According to PBE0, HfSi2GeO8 in No. 2 (remark: doubtful: it includes the strain energy of another functional's geometry) has a ΔH_mix relative to Hf3GeO8 (C2/m) and Si3GeO8 (C2/m) of 84.78 meV atom⁻¹.
According to GGA-PBE, a Ni-for-Co substitution in Ir2CoAl in No. 164 (sublattice concentration 1/8) has an a-axis length of 2.762 Å, a unit cell dimension c of 8.250 Å, an average bond length at the dopant site (12 nearest neighbors) of 2.691 Å and a change in cell volume per atom of 0.024 %.
According to GGA-PBE, anatase-type ZrO2(110) in No. 141 (film thickness 5.6 Å) has an IP of 6.6 eV.
According to LDA, Nb substituting for Hf (site 2 of 2) in Hf2ZrS3Se3 in P3m1 (12.5% Nb) has a calculated energy gap between occupied and unoccupied states of 0.000 eV.
According to AM05, TiVSi4 in No. 22 has an average volume per atom of 13 A^3/atom.
According to GGA-PBE, Na3LiI4 in R-3m has an a-axis length of 4.517 Å, a unit cell dimension c of 44.65 Å, a density ρ of 3.686 g/cm^3, an avg. NN distance rNN of 3.184 Å and a smallest interatomic separation of 3.094 Å.
At the LDA level, InGa3Sb4 in No. 215 (remark: doubtful) shows a G_VRH of 17.38 GPa, an E_VRH of 46.98 GPa, a maximum zone-centre phonon frequency ω_max of the modelled cell of 204.8 cm⁻¹, a Poisson's ratio (Hill) of 0.352, an empirical Vickers hardness estimate of 2.624 GPa and a speed of sound (longitudinal, polycrystalline) of 3.632 km/s.
At the r²SCAN level, Ta4As3P in No. 5 shows an a-axis length of 4.829 Å, a cell length b of 11.62 Å, a unit cell dimension c of 4.829 Å and a β (conventional cell) of 90.19 °.
At the HSE level, SnHfS3(010) in No. 62 (film thickness 7.4 Å) shows an IP of 6.3 eV.
At the GGA-PBEsol level, ZrTa2(100) in No. 139 (film thickness 6.7 Å) shows an avg. NN distance rNN of 2.760 Å, a film thickness measured between the outermost atomic centers of 5.018 Å and a smallest interatomic separation of 2.667 Å.
According to rev-vdW-DF2, In4TeSeS2 in Pm (remark: doubtful: the gap is so narrow that the bands may be inverted) has an orientationally averaged effective hole mass (harmonic average) of 0.172 m_0.
At the GGA-PBE level, a Sr-for-La substitution (4-fold site) in La3Si2 in No. 127 (sublattice concentration 1/18) shows an a-axis length of 7.948 Å, a unit cell dimension c of 4.457 Å, an average bond length at the dopant site (4 nearest neighbors) of 3.279 Å and a change in cell volume per atom of 0.538 %.
At the PET-OMat-S (machine-learned potential) level, a neutral Mn-on-Ga antisite defect (site 1 of 2) in MnGa2S4 in No. 82 (35 atoms per supercell, pure elements as reference) shows a ΔEf of 0.9 eV.
At the GGA-PBE level, a neutral N vacancy (site 2 of 2) in orthorhombic MgSiN2 in Pna21 (32-atom cell) shows a maximum change in position of a host atom of 0.118 Å.
At the LDA level, a Cr-for-Ge substitution (4-fold site) in Sn3Ge3N8 in No. 166 (sublattice concentration 1/6) (remark: doubtful) shows a total magnetic moment per cell of 0.259 μ_B and a maximum local spin moment of 0.300 μ_B.
According to GGA-PBE, ε-Ag3Sn(100) in No. 59 (film thickness 7.3 Å) has an avg. NN distance rNN of 2.979 Å, a film thickness measured between the outermost atomic centers of 5.101 Å and a smallest interatomic separation of 2.916 Å.
At the MEAM (force field) level, Ti2Pd3(001) in No. 63 (film thickness 4.6 Å) shows a specific surface energy of 2.0 J/m^2.
According to PBE+U, GdPd2P2 in No. 139 (remark: doubtful) has a density of states within about 0.2 eV of the Fermi energy of 0.271 states/eV per atom and a spin polarization near the Fermi level of -0.19 %.
At the revPBE level, TiNi2AuZn2(110) in No. 99 (film thickness 4.2 Å) shows a specific surface energy of 1.6 J/m^2.
According to r2SCAN+rVV10, SnGe3O8 in No. 3 (remark: doubtful: it includes the strain energy of another functional's geometry) has a formation energy per atom of -1.9 eV atom⁻¹.
At the GGA-PBEsol level, TiCu6Al in No. 25 shows an average volume per atom of 12 A^3/atom.
At the GGA-PBE level, NbMo(010) in No. 65 (film thickness 13.8 Å) shows a vacuum work function of 4.5 eV.
According to GGA-PBE, YInP2 in No. 166 (remark: doubtful) has a density of states within about 0.2 eV of the Fermi energy of 0.076 states/eV per atom.
At the r²SCAN level, CoNiTi2O6 in No. 146 (remark: not the ground state) shows an average electron effective mass of 3.04 m_0.
According to GGA-PBEsol, CoPtCu in P3m1 has an a-axis length of 2.636 Å and a unit cell dimension c of 6.276 Å.
At the GGA-PBE level, GeSnO4(010) in No. 65 (film thickness 13.3 Å) shows an EA of 6.6 eV.
According to rVV10, FeB-type HfSi(100) (film thickness 13.7 Å) (remark: doubtful: it includes the strain energy of another functional's geometry) has a specific surface energy of 2.6 J/m^2.
According to SevenNet-0 (machine-learned potential), a neutral missing O atom (10-fold site) in Hf3ZrO8 in No. 121 (24 atoms per supercell, pure elements as reference) has a ΔEf of 6.5 eV.
At the optB88-vdW level, HfVS4 in No. 10 shows a calculated energy gap of 0.0 eV.
According to GGA-PBEsol, alpha-PbF2 has an average volume per atom of 16 A^3/atom. Measurements on PbF2 (Pnma) find a volume of 16.01 Å³/atom (diffraction).
At the PBE+D3(BJ) level, a two-dimensional structure of HfSTe in No. 156 (4 layers thick) (remark: doubtful) shows a vacuum work function of 4.6 eV.
At the GGA-PBE level, CoCu in P4/mmm shows a density of states within about 0.4 eV of the Fermi energy of 1.033 states/eV per atom, a spin polarization near the Fermi level of -67.90 % and a maximum local spin moment of 1.724 μ_B.